| crystal | space group | lab value | method | remark | result |
|---|---|---|---|---|---|
| Rb3TlCl4 | R-3m | - | r2SCAN+rVV10 | - | atomic volume 28.8 Å³ per atom |
| hexagonal HgAs$_{2}$O$_{6}$ | P6$_{3}$/mcm, no. 193 | - | an optimally tuned hybrid (PBE-based, with a spin-orbit correction) | - | theoretical E$_{g}$,dir − E$_{g}$,fund (OT hybrid functional) 0.00 eV |
| hexagonal Ba$_{3}$IrC$_{3}$N$_{3}$ | P6$_{3}$/m, no. 176 | - | r²SCAN | - | theoretical density 5.26 g/cm3; energy relative to competing phases -129 meV per atom; cohesive energy (E$_{coh}$) 5.83 eV/atom |
| hexagonal Be$_{2}$Li$_{4}$GeSi | P$\bar{6}$m2, no. 187 | - | r²SCAN | - | formation energy -0.18 eV/atom |
| 2H-TaNaS$_{2}$ | - | - | HSE | - | theoretical smallest valence-to-conduction band separation at the same k-point 1.92 eV |
| Ho2TcAl | Fm-3m | - | r²SCAN | 4f levels left out | theoretical E$_{g}$ 0.00 eV |
| 4H-stannic sulfide | - | SnS2 (P-3m1): smallest direct gap = 2.88 eV (optical measurement) | HSE | - | theoretical smallest valence-to-conduction band separation at the same k-point 2.39 eV |
| NbMo2N | P4/nmm | - | r²SCAN | - | theoretical density 9.39 g/cm3; energy relative to competing phases 7 meV per atom; cohesive energy (E$_{coh}$) 6.29 eV/atom; DOS at the Fermi level 0.30 per eV per atom |
| tetragonal actinium oxybromide (AcOBr) | P4/nmm, no. 129 | - | GGA-PBEsol | - | total magnetic moment per atom 0.00 μB/atom |
| hexagonal LiKO | P6$_{3}$/mmc, no. 194 | - | r2SCAN, on the structure from B3LYP, of the electrons alone, at long wavelengths | - | n (r²SCAN) 1.705; Δn (r2SCAN) 0.154 |
| rhombohedral Y$_{2}$CF$_{2}$ | R$\bar{3}$m, no. 166 | - | r2SCAN+rVV10 | - | atomic volume 15.7 Å³ per atom |
| trigonal LuAgSe$_{2}$ | P3m1, no. 156 | - | r2SCAN+rVV10 | - | atomic volume 25.0 Å³ per atom |